Calculated properties

Crystal, Symmetry, System, measured, Functional, Remark, Result
3R-ZrCl2, R3m, -, ZrCl2 (phase not stated): formation enthalpy -502 kJ/mol (298.15 K), DFT-HSE06, -, E_f -1.84 eV per atom
spinel zinc ferrite, -, -, "highest zone-centre phonon 647 cm⁻¹ (spinel, 300 K, Raman spectroscopy)", r²SCAN+rVV10, without LO-TO splitting, highest optical phonon frequency at Γ 658 cm-1
Ba2TiGe2O8 (barium titanium germanate), Cmm2, -, -, BLYP, -, E_f -2.55 eV per atom
CrSc3O6, R-3, -, -, DFT-HSE06, -, E_f -3.40 eV per atom
kyawthuite (bismuth antimonate), -, -, "highest zone-centre phonon 783 cm⁻¹ (powder, Raman)", MS2, without LO-TO splitting, highest optical phonon frequency at Γ 750 cm-1
CuSe3Br, Pmna, -, -, optB86b-vdW, -, C33 62.8 GPa; C44 15.1 GPa; C66 10.9 GPa
Sn2RbBr5, I4/mcm, -, -, r²SCAN+D3, -, E_f -1.16 eV per atom
BaPdI4O12, P1, -, band gap 1.97 eV (UV-vis diffuse reflectance), vdW-DF3-opt2, -, calculated energy gap 1.90 eV
cyanospinel potassium tetracyanozincate, -, -, volume 22.41 Å³/atom (diffraction), SCAN, -, V/N 21.9 Å^3/atom
rocksalt uranium nitride, -, -, volume 14.56 Å³/atom (diffraction), DFT-PBEsol, -, V/N 13.9 Å^3/atom
TbMnO3 (terbium manganite), Pnma, -, "ordered moment 3.9 μB (single crystal, for Mn, 15 K, neutron diffraction)", DFT-PBEsol, 4f moments left out, μ_spin(Mn) 2.94 μ_B
SmNbO4, C2/c, -, -, r²SCAN+rVV10, -, V/N 12.8 Å^3/atom
CrP4 (chromium tetraphosphide), C2/c, -, -, MS2, -, E_f -0.31 eV per atom
Bi3FeMo2O12 (bismuth iron molybdate), C2/c, -, -, r²SCANh, in its own antiferromagnetic order, magnetic moment 0.00 μ_B/atom
TiOBr (titanium oxybromide), Pmmn, at the r2SCAN+U+rVV10 geometry, band gap 1.65 eV, mBJ, -, calculated direct band gap 1.62 eV
Os2RbO6, Fd-3m, -, -, DFT-PBEsol, -, magnetic moment 0.00 μ_B/atom
CaNb2O6 (calcium metaniobate), Pbcn, -, volume 12.41 Å³/atom (diffraction), DFT-r2SCAN, -, V/N 12.6 Å^3/atom
Gd3Ga5O12 (gadolinium gallium garnet), Ia-3d, -, bulk modulus 171 GPa (garnet), RPBE, -, incompressibility 137 GPa
Fe2BaSe3, Pnma, -, -, BEEF-vdW, -, E_f -0.89 eV per atom
beta-lead fluoride, -, -, "refractive index 1.7599 (β, at 643.847 nm, 291.65 K)", r²SCAN+D3, "of the electrons alone, at long wavelengths", index of refraction (n) 1.78; birefringence Δn 0.000
Cs3Bi2Br9 (cesium bismuth bromide), P-3m1, after r2SCAN+rVV10 structural relaxation, band gap 2.5 eV, CAM-B3LYP, -, calculated direct band gap 5.62 eV
galena (lead sulfide), Fm-3m, after r2SCAN+rVV10 structural relaxation, "smallest direct gap 0.41 eV (rocksalt, 300 K, direct)", G₀W₀@PBE, -, calculated direct band gap 0.78 eV
half-Heusler SnPtTi, -, -, -, DFT-r2SCAN, -, E_f -0.95 eV per atom
LaNi, Cmcm, -, "a = 3.907, b = 10.81, c = 4.396 Å (on the paper's own axes)", rev-vdW-DF2, -, lattice constant a 3.822 Å; lattice parameter b 10.751 Å; c-axis lattice parameter 4.355 Å